| crystal | symmetry | system | method | remark | result | expt. |
|---|---|---|---|---|---|---|
| BaNb₃O₆ | R3m | - | LDA | - | calculated electronic band gap 0.00 eV | - |
| AuCrS₂ | R3m | - | PW91 | - | mean atomic volume 18.4 Å3/atom | volume = 18.78 Å³/atom (diffraction) |
| Mg₂CoZnO₄ | P4mm | - | MACE-MPA-0 (machine-learned potential) | not the ground state | lowest optical phonon frequency at Γ (imaginary shown as negative) 114.7 cm-1 | - |
| AgAsSe₂ | R-3m | - | PBEsol | - | formation energy per atom -0.09 eV per atom | AgAsSe2 (phase not stated): formation enthalpy = -54.4 kJ/mol (298 K, EMF) |
| Mn₂PCl | P3m1 | spins ferromagnetic | PW91 | doubtful: it includes the strain energy of another functional's geometry | formation energy per atom -0.23 eV per atom | - |
| rock-salt silver(I) chloride | - | +3% biaxial strain in the (110) plane | PBEsol | without LO-TO splitting | highest-frequency Γ mode without LO–TO splitting 137 cm-1 | unstrained AgCl (Fm-3m): highest zone-centre phonon = 119 cm⁻¹ (25 K, far-infrared reflection) |
| Hf9W4Fe | P63/mmc | - | PBE | - | maximum spin magnetic moment on a single atom 0.000 Bohr magnetons | - |
| tolbachite (CuCl2) | C2/m | - | vdW-DF2 | doubtful | lowest optical phonon frequency at Γ (imaginary shown as negative) 94.22 cm-1 | - |
| WAg | Pm-3m | - | MACE-MPA-0 (machine-learned potential) | - | mean atomic volume 16.7 Å3/atom | - |
| CsTiBr₃ | P6₃/mmc | - | PBE | doubtful: it includes the strain energy of another functional's geometry | formation energy per atom -1.47 eV per atom | - |
| SnSiO4 | Cmmm | +1.6% biaxial strain in the (001) plane | HSE06 | - | calculated smallest valence-to-conduction band gap at the same k-point 3.472 eV | - |
| Pt₃SSe₅ | P3m1 | - | PBE+D3(BJ) | - | a-axis lattice constant 3.740 angstrom; c 14.35 angstrom; mass density 9.665 g/cm³; average nearest-neighbor distance ⟨d_NN⟩ 2.501 angstrom | - |
| PbSiGe2 | Pmm2 | - | PET-OMAD-S (machine-learned potential) | - | formation energy per atom 0.23 eV per atom | - |
| KLi2CuO2 | I4mm | - | PBEsol | - | m_e* 0.90 m0 | - |
| AgCuCoF₆ | P4₂nm | - | PBE+U | - | total magnetic moment per atom 0.56 μ_B/atom | - |
| NbSe₂ (niobium diselenide) | - | two-dimensional crystal, +1.2% biaxial strain in its plane | PBEsol | - | average nearest-neighbor distance ⟨d_NN⟩ 2.597 angstrom; thickness d from the bottommost to the topmost atom 3.317 angstrom; smallest first-neighbour distance of niobium 2.597 angstrom; maximum first-shell bond length around niobium 2.597 angstrom | - |
| Mn₃GaN (manganese gallium nitride) | Pm-3m | +1.5% biaxial strain in the (001) plane | PBE | - | DOS near E_F (about ±0.2 eV) 0.761 states/eV per atom; spin polarisation in the vicinity of the Fermi level -28.28 %; maximum spin magnetic moment on a single atom 1.096 Bohr magnetons; strain energy per atom 7.306 meV/atom; avg. in-plane stress (+ = tension) 6.876 GPa | unstrained Mn3GaN (cubic, Pm-3m): ordered moment = 2.34 μB (for Mn, 4.2 K) |
| NbTi₃C₄ | Pmmm | +1.2% biaxial strain in the (001) plane | PBEsol | - | a-axis lattice constant 3.108 angstrom; b-axis length 4.388 angstrom; c 6.093 angstrom; mass density 5.686 g/cm³; average nearest-neighbor distance ⟨d_NN⟩ 2.169 angstrom; smallest first-neighbour distance of titanium 2.159 angstrom | - |
| YSc₂Al₃N₆ | C2/m | -2% biaxial strain in the (001) plane | r2SCAN | - | m_e* 0.37 m0 | - |
| Na₄IrO₄ | I4/m | - | LAK | - | total magnetic moment per atom 0.17 μ_B/atom | - |
| InGa2N3 | I-4m2 | +2% uniaxial strain along [001], other dimensions held | GFN1-xTB (tight binding) | - | strain energy per atom 2.287 meV/atom; longitudinal stress in uniaxial tension (+) or compression (−) 2.551 GPa | - |
| 2H-copper gallium oxide | - | +2% biaxial strain in the (0001) plane | PBEsol | - | out-of-plane strain ε_⊥ for the (0001) orientation -0.868 % | - |
| Zn₂AsF | R3m | at 15 GPa | SevenNet-l3i5 (machine-learned potential) | - | mean atomic volume 13.2 Å3/atom | - |
| TiRuO₄ | P2₁/c | at 5 GPa | PBEsol | - | DOS near E_F (about ±0.4 eV) 0.640 states/eV per atom; spin polarisation in the vicinity of the Fermi level -11.78 %; maximum spin magnetic moment on a single atom 0.299 Bohr magnetons | - |
| VMoO₅ (vanadyl molybdate) | P4/n | +2.4% biaxial strain in the (001) plane, other dimensions held | r2SCAN | - | maximum spin magnetic moment on a single atom 0.950 Bohr magnetons | unstrained VMoO5 (P4/n): ordered moment = 0.41 μB (for V, 2 K, neutron powder diffraction) |
| Mn₂HF | P-4m2 | - | PBE | - | mass density 4.797 g/cm³; average nearest-neighbor distance ⟨d_NN⟩ 1.869 angstrom; a-axis lattice constant 2.902 angstrom; c 5.339 angstrom; average distance from the Mn site to its 2 nearest neighbors 1.749 angstrom | - |
| CaTiO2Se | Pmm2 | - | SevenNet-0 (machine-learned potential) | doubtful: it relaxed to a cell whose proportions differ from the given one's by over 8% | mean atomic volume 17.0 Å3/atom | - |
| WMo₅ | C2/m | +3% biaxial strain in the (100) plane, other dimensions held | r2SCAN | - | DOS near E_F (about ±0.2 eV) 0.538 states/eV per atom; strain energy per atom 51.14 meV/atom; avg. in-plane stress (+ = tension) 16.59 GPa | - |
| ordered Si₀.₅Ge₀.₅ | P3m1 | +2.4% biaxial strain in the (0001) plane | Tersoff (force field) | - | mean atomic volume 22.1 Å3/atom | - |
| HfWTi2O8 | Cmmm | -1% uniaxial strain along [100] | r2SCAN | - | maximum first-shell bond length around oxygen 2.094 angstrom; strain averaged over the two transverse directions 0.156 % | - |
| Sc₂CoMoO₆ | C2/m | - | SevenNet-l3i5 (machine-learned potential) | - | lowest optical phonon frequency at Γ (imaginary shown as negative) 28.49 cm-1 | - |
| Li₃Au | Fm-3m | - | PBE+D3(BJ) | without LO-TO splitting | highest-frequency Γ mode without LO–TO splitting 402 cm-1 | - |